Computed values

B3LYP run on SnP2S6 (R3, #146) (remark: it relaxed far from the starting structure) finished: volume = 40.8 Å³/atom
r²SCAN run on Co2FeSi (Fm-3m, #225) finished: net magnetic moment = 1.50 μB/atom; vs measured: saturation moment per atom = 1.5 μB (L2_1, 5 K, bulk, prepared at 1000 C)
vdW-DF2 run on Heusler Cu2MnIn finished: volume = 16.4 Å³/atom; vs measured: volume = 14.80 Å³/atom (diffraction)
vdW-DF3-opt2 run on NH6AsO4 (I-42d, #122) finished: lattice constant a = 7.608 Å, lattice constant c = 7.752 Å; vs measured: a = 7.679, c = 7.715 Å (tetragonal, paraelectric, 216 K)
PBE0 run on L12-ordered Fe3Pt finished: spin moment of Fe = 3.34 μB, spin moment of Pt = 0.28 μB; vs measured: ordered moment = 2.7 μB (Cu3Au type, for Fe, 4.2 K, atomically ordered), ordered moment = 0.5 μB (Cu3Au type, for Pt, 4.2 K, atomically ordered)
DFT-LDA run on Sr2SnS3F2 (Pnma) finished: formation energy = -2.33 eV/atom
MS2 run on hcp Ru finished: elastic constant C33 = 717 GPa, elastic constant C44 = 208 GPa, elastic constant C66 = 214 GPa; vs measured: C33 = 624.2 GPa (hcp, single crystal, 298 K, adiabatic), C44 = 180.6 GPa (hcp, single crystal, 298 K, adiabatic), C66 = 187.5 GPa (hcp, 300 K)
RPBE run on Heusler-type Mn3Si finished: lattice constant a = 5.691 Å; vs measured: a = 5.72 Å (cubic AlFe3-type, powder, 300 K, X-ray diffraction)
BEEF-vdW run on orthorhombic CaZrO3 finished: isotropic shear modulus = 86.9 GPa, isotropic Young's modulus = 218 GPa, isotropic Poisson's ratio = 0.252, elastic constant C11 = 279 GPa, elastic constant C12 = 81.7 GPa, elastic constant C13 = 102 GPa; vs measured: Young's modulus = 180 GPa (ceramic)
r²SCAN run on rock-salt YSb (Fm-3m, #225) finished: bulk modulus = 64 GPa; vs measured: bulk modulus = 58 GPa (synchrotron powder X-ray diffraction under pressure)
rev-vdW-DF2 run on α-CuInSe2 finished: formation energy = -0.41 eV/atom; vs measured: formation enthalpy = -200 kJ/mol, or -0.52 eV/atom
B3LYP run on CeCoIn5 (P4/mmm) finished: spin moment of Ce = 1.05 μB, spin moment of Co = 1.82 μB
r²SCAN run on EuIr2Si2 (I4/mmm, #139) finished: volume = 17.1 Å³/atom; vs measured: volume = 16.78 Å³/atom (diffraction)
OFR2 run on α-VIr (Cmmm) finished: net magnetic moment = 0.00 μB/atom
r2SCAN+U run on ZnCr2O4 (Fd-3m, #227) (remark: with HSE06's ε∞) finished: highest phonon at Γ with LO-TO splitting = 716 cm⁻¹
rVV10 run on YbAs (Fm-3m, #225) finished: isotropic shear modulus = 30.5 GPa, isotropic Young's modulus = 78.1 GPa, isotropic Poisson's ratio = 0.282, elastic constant C11 = 146 GPa, elastic constant C12 = 16.5 GPa, elastic constant C13 = 16.5 GPa; vs measured: C11 = 250.5 GPa (NaCl structure, single crystal, Brillouin scattering), C12 = 147.8 GPa (NaCl structure, single crystal, Brillouin scattering)
BEEF-vdW run on CrP4 (C2/c, #15) finished: formation energy = -0.26 eV/atom
vdW-DF2 run on Nb2AlC MAX phase (P63/mmc) finished: formation energy = -0.45 eV/atom
r²SCAN run on Be2SiO4 (R-3) finished: bulk modulus = 191 GPa; vs measured: bulk modulus = 212.8 GPa (phenacite, single crystal, 298 K, adiabatic)
DFT-LDA run on B20 FeGe finished: longitudinal speed of sound = 6.27 km/s, transverse speed of sound = 3.52 km/s, Debye temperature = 514 K; vs measured: Debye temperature = 390 K (cubic B20, single crystal, calorimetric, low-temperature specific heat)
G0W0 from PBE run on chalcopyrite CdSnP2 (I-42d), on the r2SCAN+rVV10 structure finished: computed least direct gap = 0.93 eV; vs measured: band gap = 1.17 eV
GGA-PBEsol run on HoPt2 (Fd-3m, #227) finished: formation energy = -1.12 eV/atom
r2SCAN0 run on willemite-type Zn2GeO4, single point on the r2SCAN geometry finished: computed band gap = 5.14 eV; vs measured: band gap = 4.68 eV
BLYP run on Mn3Ta2O8 (I41/a, #88) finished: computed least direct gap = 1.53 eV
BLYP run on CeTe3 (Cmcm, #63) (remark: it relaxed far from the starting structure) finished: formation energy = -0.97 eV/atom
optB88-vdW run on zinc-blende GaSb (F-43m) finished: volume = 29.8 Å³/atom
HSE06+D3 run on Cr2GaC (P63/mmc) finished: isotropic shear modulus = 109 GPa, isotropic Young's modulus = 252 GPa, isotropic Poisson's ratio = 0.162, elastic constant C11 = 280 GPa, elastic constant C12 = 81.8 GPa, elastic constant C13 = 35.9 GPa
GGA-PBEsol run on 2H-SnS2 (P-3m1) finished: lattice constant a = 3.651 Å, lattice constant c = 6.071 Å; vs measured: a = 3.62, c = 5.85 Å (CdI2 type)
rev-vdW-DF2 run on B1 NaBr finished: longitudinal speed of sound = 3.47 km/s, transverse speed of sound = 2.00 km/s, Debye temperature = 221 K; vs measured: longitudinal speed of sound = 3.284 km/s (298 K), transverse speed of sound = 1.928 km/s (rock salt, 298 K, Hill average of single-crystal elastic constants, ultrasonic pulse), Debye temperature = 224 K (NaCl structure, 298 K, from elastic constants)
GGA-PBEsol run on L12 FePd3 (Pm-3m, #221) finished: net magnetic moment = 1.07 μB/atom; vs measured: saturation moment per atom = 1.1 μB (Cu3Au type, polycrystal, atomically ordered, extrapolated to 0 K, magnetisation)
revPBE run on antigorite m = 17 (Mg48Si34O85(OH)62) finished: formation energy = -2.13 eV/atom; vs measured: formation enthalpy = -70905 kJ/mol (antigorite, 298 K, natural sample B, slight iron content, drop solution calorimetry)
HSE run on C15 HoIr2 finished: volume = 17.5 Å³/atom; vs measured: volume = 17.51 Å³/atom (diffraction)